Simulation summary

NpAl2Si [P4/mmm] / r²SCAN / volume 18.1 Å³/atom
intermetallic Li2Ac3Rh7 [R3m, No. 160] / r²SCAN / volume 18.8 Å³/atom
intermetallic CaYPd6 [P4/mmm, No. 123] / r²SCAN / volume 17.2 Å³/atom
Ba4CuTa3O12 [Cm] / r²SCAN / volume 14.4 Å³/atom
calcium cadmium bromide (Ca2CdBr6) [P-31m, No. 162] / vdW-DF3-opt2 / volume 30.7 Å³/atom
barium bismuth oxide (Ba3BiO) [Pm-3m, No. 221] / r²SCAN+rVV10 / volume 31.7 Å³/atom
RaNiSi [Pnma] / r²SCAN / volume 27.1 Å³/atom
Ba3OTe [Pnma, No. 62] / r²SCAN+rVV10 / volume 33.4 Å³/atom
cesium tetraiodomercurate [P2_1/m, No. 11] / r²SCAN+rVV10 / volume 47.2 Å³/atom; vs observed: Cs2HgI4 (P21): volume = 50.80 Å³/atom (diffraction)
CsLa6Bi3 [I4/mmm] / GGA-PBE / volume 40.9 Å³/atom
defect chalcopyrite HgAl2Se4 / r²SCAN+rVV10 / volume 25.5 Å³/atom; vs observed: volume = 24.99 Å³/atom (diffraction)
Ca2ScP2I [P-3m1, No. 164] / r²SCAN / volume 25.4 Å³/atom
zirconium silicide (Zr3Si5) [P-62m, No. 189] / r²SCAN / volume 16.7 Å³/atom
intermetallic HfCoSn [F-43m, No. 216] / r²SCAN / volume 18.9 Å³/atom
Co2VGa [Fm-3m] / GGA-PBEsol / volume 11.5 Å³/atom; vs observed: volume = 12.08 Å³/atom (diffraction)
lithium rhenium nitride (LiReN2) [P6_3/mmc, No. 194] / r²SCAN / volume 9.2 Å³/atom